Simulation summary

| compound | space group | system | method | volume [Å³/atom] | measured |
|---|---|---|---|---|---|
| ThTcBr | R-3m, No. 166 | - | r²SCAN+rVV10 | 27.7 | - |
| CeNiRu2B2 | Cmmm | - | r2SCAN | 12.5 | - |
| NaGaO2 | Pbca, No. 61 | - | r2SCAN | 12.9 | volume 13.04 Å³/atom (295 K, diffraction) |
| AgCdInS3 | Cm, No. 8 | - | r2SCAN | 24.9 | - |
| hexagonal Li2O2 | - | - | r2SCAN | 8.0 | volume 8.37 Å³/atom (diffraction) |
| Ag2TiTe3 | C2/m, No. 12 | - | r²SCAN+rVV10 | 26.2 | - |
| La2InN | P63/mmc | - | r2SCAN | 25.7 | - |
| Sb8Te3S9 | P-1, No. 2 | - | HSE06+D3 | 24.7 | - |
| Zn15Ge17As8P24 | P1, No. 1 | spin-paired calculation | r²SCANh | 20.6 | - |
| CuBe2GaTe4 | I-4, No. 82 | - | r²SCAN+rVV10 | 24.5 | - |
| Zn2TaN3 | Cmc21, No. 36 | - | r²SCAN+rVV10 | 12.5 | - |
| TlCr3O8 | C2/m, No. 12 | - | HSE06 | 15.9 | - |
| Ir3S8 | R-3 | - | r²SCAN+rVV10 | 16.5 | - |
| Co2Si | Amm2, No. 38 | - | r2SCAN | 10.7 | Co2Si (Pnma): volume 10.89 Å³/atom (diffraction) |
| La5TcSn2 | Pnma, No. 62 | - | r²SCAN+rVV10 | 31.4 | - |
| BaCuSe2 | P21/c, No. 14 | - | r²SCAN+rVV10 | 24.8 | - |
| Sc6GeS4 | Cmcm, No. 63 | - | r2SCAN | 18.8 | - |
| NbZnAl2 | P4/mmm, No. 123 | - | r2SCAN | 15.3 | - |
| Sr2Mg2Bi3 | C2/m, No. 12 | - | r²SCAN+rVV10 | 32.8 | - |
| CsSrP | P4/nmm, No. 129 | - | r2SCAN | 39.0 | - |
| Mn3Pd7 | Cmmm, No. 65 | - | r2SCAN | 14.8 | - |
| InCrO3 | Pnma | - | r²SCAN+rVV10 | 10.4 | - |
| Na3LaTa4O12F2 | R-3m, No. 166 | - | r2SCAN | 13.0 | - |
| Sc2TeSe2 | Immm, No. 71 | - | r²SCAN+rVV10 | 26.7 | - |
| Tb5Ag2Bi | I4/mcm | - | r2SCAN | 27.4 | - |
| HfBe2 | P6/mmm, No. 191 | - | r²SCAN+rVV10 | 13.0 | - |
| AlB2-type MnB2 | P6/mmm, No. 191 | - | r2SCAN | 7.9 | volume 7.92 Å³/atom (diffraction) |
| Ba2S3 | I41md, No. 109 | - | r2SCAN | 29.2 | - |
| CdZnSe2 | P-4m2 | - | HSE06 | 25.9 | - |
| BaMg9Ag2 | I41/amd, No. 141 | - | r2SCAN | 24.0 | - |
| tetragonal PbTiO3 | P4mm | - | PBEsol | 12.7 | volume 12.62 Å³/atom (298 K, diffraction) |
| Ti2GaO | P63/mmc, No. 194 | - | PBEsol | 12.5 | - |